Simulation summary

compound, symmetry, case, theory, remark, result, experiment
Mo1 S9 W2, Cmmm, 3 GPa, PBE, -, V/N 27.1 Å³/atom, -
Cu1 Si2 Zr1, P4/nmm, "(001) in-plane biaxial strain of -3%, no out-of-plane cell relaxation", PET-MAD-S 1.6 (machine-learned potential), -, total energy per atom referenced to zero strain 29.27 meV atom⁻¹; average in-plane stress (σxx + σyy)/2 (tensile > 0) -10.98 GPa, -
Ag1 Co2 Ni1, P3m1, uniaxially strained by +1% along [0001], PET-OMat-S (machine-learned potential), -, V/N 12.8 Å³/atom, -
Ge1 Mn3, Pm-3m, with the lattice vectors of Ni3Ge, MS2, -, magnetization M 1.27 μB per atom, "unstrained Ge1 Mn3 (D0_22, I4/mmm): saturation moment per atom = 0.23 μB (298 K, composition Mn3.4Ge)"
ordered LiTa0.5Nb0.5O3, R-3, -, PBEsol, -, calculated smallest direct gap 2.972 eV, -
Cr1 Ga1 Mn2 N1, P42/mmc, -, LDA, -, V/N 10.2 Å³/atom, -
MgCdS2, R3m, "+3% biaxial strain in the (10-10) plane, other dimensions held", HSE06@PBE, -, calculated bandgap 2.62 eV, -
Hg1 Pb1 S2, P-4m2, -, PBE, -, hole conductivity effective mass (directional harmonic mean) 1.047 mₑ, -
Ba1 O3 Sr2, P-3m1, uniaxially strained by -3% along [0001], PBEsol, -, mean strain normal to the load axis 0.890 %, -
vacancy-ordered double perovskite caesium hexachloroplumbate(IV), -, 3 GPa, PBE, doubtful, one-third of the trace of the high-frequency dielectric tensor 3.753; orientationally averaged refractive index in the long-wavelength limit 1.937, -
Al1 La2 O6 Sc1, I4/m, uniaxially strained by +1% along [100], MACE-MPA-0 (machine-learned potential), -, V/N 12.3 Å³/atom, -
ordered Cd0.5Hg0.5Te, P3m1, 4 GPa, MACE-MPA-0+D3(BJ) (machine-learned potential), -, V/N 32.4 Å³/atom, -
Ge1 O8 Zr3, Cmmm, -, PBEsol, -, average electron effective mass 0.69 mₑ, -
Ba2CoS2Br2, I4/mmm, spins ferromagnetic, r2SCAN, doubtful: it includes the strain energy of another functional's geometry, ΔEf -1.87 eV per atom, -
Ge2 Sc2 Te5, P-3m1, "+1% uniaxial deformation along [11-20], cell otherwise fixed", rev-vdW-DF2, doubtful, average electron effective mass 0.46 mₑ, -
ordered W0.5Mo0.5Te2, -, 2D sheet, PBE, -, conduction band minimum below the vacuum level 3.72 eV, -
hexagonal Sb2Te, P-3m1, "+1% biaxial strain in the (0001) plane, other dimensions held", revPBE, -, calculated bandgap 0.00 eV, -
Hf1 La1 N1 O2, Imma, -, PW91, -, calculated bandgap 2.22 eV, Hf1 La1 N1 O2 (Pnma): band gap = 3.35 eV
Hf1 O4 Te1, Cmmm, -, GW (G₀W₀@PBE), -, calculated bandgap 1.99 eV, -
ordered In0.2Ga0.8P0.6As0.4, R3m, uniaxially strained by +2% along [0001], PBE, doubtful: the gap is so narrow that the bands may be crossed or inverted, calculated smallest direct gap 0.022 eV, -
Pt2Mo-type VNi2, -, uniaxially strained by +2% along [100], MEAM (force field), -, V/N 12.2 Å³/atom, unstrained VNi2 (Immm): volume = 11.57 Å³/atom (diffraction)
KNaCrF6, P63mc, -, PBE+U, -, V/N 14.8 Å³/atom, -
CaMgCl4, C2/m, C2/m order with 67% unlike pairs, PBE+D3(BJ), -, V/N 24.9 Å³/atom, -
indium monophosphide, -, -, PBE0@PBE, -, calculated smallest direct gap 2.138 eV, band gap = 1.35 eV (cubic (-43m))